First-principles data

The (112̄0) face of Mg₂ZnO₃ (P3̄m1, No. 164) (7.5 Å thick film) was studied in DFT-PBEsol, where its surface energy equals 2.06 J/m2.

Within r2SCAN+rVV10, a sheet of Hf₂ZrS₆ (R3̄, No. 148) (2-layer) is found to have an electron affinity (EA) of 5.27 eV.

Within PBE+D3(BJ), antimony on the sulfur site in TaMoS₂Se₂ (P6̄m2, No. 187) (1 in every 8, with -3% equibiaxial strain parallel to (0001) in the ordered crystal's frame) is found to have a cell parameter a of 3.186 Å, a cell length c of 12.54 Å, an average distance from the dopant site to its 3 nearest neighbors of 2.747 Å and a change in average atomic volume of 0.462 %.

Within PBE0@PBE, the (100) surface of orthorhombic MgSiN2 (Pna21) (13.2 Å film) is found to have a calculated band-gap energy of 4.30 eV. Experimentally, bulk MgSiN2 (wurtzite-type superstructure, orthorhombic, Pna21) has a band gap of 5.6 eV (powder, X-ray absorption and emission spectroscopy).

Within HSE03, the (1 0 0) face of N-melilite La₂Si₃N₄O₃ (11.7 Å thick film) is found to have an ionization energy of 4.60 eV.

Within DFT-PBEsol, the (112̄0) face of LaNi₂Si (R3̄m, No. 166) (8.0 Å thick film) is found to have a surface energy of 1.61 J/m2.

cubic perovskite BZO was studied in DFT-PBE, where its ε(0) equals 76.2. Experimentally, it has a static permittivity of 43 (perovskite, 298 K).

B6P5N (P31m) was studied in DFT-PBE, where its harmonic average of the effective mass of holes over crystal directions equals 0.390 m_0 and its energy relative to the composition-weighted average of BN and BP in their P63mc forms equals 168.1 meV atom⁻¹.

Within DFT-PBE, the (0 1 0) face of BiSc₂N₃ (Immm, No. 71) (7.2 Å thick film) is found to have a calculated min. direct gap of 0.790 eV.

The (1 1 0) face of antifluorite lithium sulphide (8.1 Å thick film) was studied in DFT (r2SCAN), where its surface energy equals 0.60 J/m2.

Within rev-vdW-DF2, a sheet of manganese selenophosphate (MnPSe₃) (C2/m, No. 12) (2-layer) is found to have a work function Φ of 5.00 eV.

Within DFT-PBE, iodine on the selenium site (site 1 of 3) in Rb₂GeSe₃ (C2/m, No. 12) (dopant: I, 5.56%) is found to have a maximum spin magnetic moment on a single atom of 0.185 μB.

Within DFT-PBEsol, the (1 0 0) face of KCoMnAs₂ (I4̄m2, No. 119) (5.7 Å thick film) is found to have a density of states within about 0.2 eV of the Fermi energy of 0.504 states/eV per atom and a maximum spin magnetic moment on a single atom of 2.965 μB.

Within DFT-PBE, the (101̄0) face of epsilon-tantalum mononitride (P6̄2m, No. 189) (16.6 Å thick film) is found to have a density of states within about 0.2 eV of the Fermi energy of 0.245 states/eV per atom.

A neutral tungsten vacancy defect (site 2 of 2) in MgZnW₂O₈ (P2, No. 3) (24 atoms per supercell) was studied in DFT (r2SCAN), where its net spin magnetisation per cell equals 6 μB and its maximum spin magnetic moment on a single atom equals 1.193 μB.

Neutral calcium on the strontium site in Sr₂CaO₃ (P3̄m1, No. 164) (24-atom supercell under -2.4% (0001) biaxial strain ({111} of the parent cubic lattice), pure-element chemical potentials) was studied in DFT (LDA) (remark: doubtful: it includes the strain energy of another functional's geometry), where its defect formation enthalpy ΔHf equals -0.19 eV.

The (112̄0) face of CoCu (P6̄m2, No. 187) (8.6 Å thick film) was studied in optB86b-vdW, where its magnetic moment equals 0.77 μB per atom.

NaTh₃ (Pm3̄m, No. 221) was studied in r2SCAN+SOC, where its density of states within about 0.2 eV of the Fermi energy equals 1.286 states/eV per atom.

Within hybrid DFT (HSE06), titania (TiO₂) (Pnma, No. 62) is found to have a calculated min. direct gap of 4.928 eV. When TiO2 (anatase, I41/amd) is measured, the smallest direct gap is 3.98 eV (experiment quoted from earlier work).

YZrPt₂ (Amm2, No. 38) was studied in DFT-PBEsol, where its average volume per atom equals 19.9 Å³ per atom.

The (1 0 1) face of KFe₂As₂ (I4/mmm, No. 139) (7.2 Å thick film) was studied in DFT-PBEsol (remark: doubtful: it includes the strain energy of another functional's geometry), where its surface energy equals 1.03 J/m2.

Au substituting for Cu in L10 NiCu (P4/mmm) (1 in 16) was studied in PET-OMat-S (machine-learned potential), where its substitution energy E_sub equals 0.22 eV.

Within DFT-PBEsol, Hf3VSi4Ge4 (C222) is found to have a density of 8.720 g cm⁻³, an average nearest-neighbor distance ⟨dNN⟩ of 2.604 Å, a cell parameter a of 8.533 Å, a unit-cell edge length b of 8.833 Å, a cell length c of 4.999 Å and a V–neighbour distance averaged over the 10 closest atoms of 2.733 Å.

Within DFT-PBE, the (1 1 0) face of Ta₃NbC₄ (P4/mmm, No. 123) (4.5 Å thick film) is found to have a work function Φ of 3.31 eV.

Within r2SCAN+D3(BJ), a sheet of bismuth(III) telluride (Bi₂Te₃) (R3̄m, No. 166) (2-layer) is found to have an ionization energy of 5.09 eV. In the lab, Bi2Te3 (R-3m) shows an ionisation energy of 5.3 eV (photoemission threshold).

Within DFT-PBEsol, the (0 1 0) face of BiAuO₃ (Ama2, No. 40) (13.2 Å thick film) is found to have an average nearest-neighbor distance ⟨dNN⟩ of 2.034 Å, a slab thickness between the outermost nuclei of 10.91 Å and a minimum interatomic distance of 1.941 Å.

ZrTiSi4 (Amm2) was studied in DFT (LDA), where its density of states within about 0.4 eV of the Fermi energy equals 0.291 states/eV per atom.

Within DFT-PBEsol, the (110) surface of Sc2InGaN4 (P4/mmm) (9.0 Å film) is found to have an electron affinity (EA) of 3.81 eV.

Within PW91, the (100) surface of θ-Al2Cu (I4/mcm) (11.9 Å film) is found to have a work function Φ of 4.42 eV.

A neutral Te-on-Pb antisite in Pb2TeO5 (C2/c) (32-atom cell) was studied in HSE06@PBE, where its calculated largest energy gap near the Fermi level equals 1.856 eV and its calculated E_LUMO − E_HOMO equals 1.856 eV.

Within DFT (r2SCAN), the (112̄0) face of CuPt-ordered Ga₂AsSb (R3m, No. 160) (6.3 Å thick film) is found to have an electron affinity (EA) of 4.77 eV.

In₂GaAlSe₃S₃ (P1, No. 1) was studied in PBE+D4+SOC, where its energy relative to the composition-weighted average of In₂GaAlSe₆ and In₂GaAlS₆ in their R3 forms equals 10.56 meV atom⁻¹.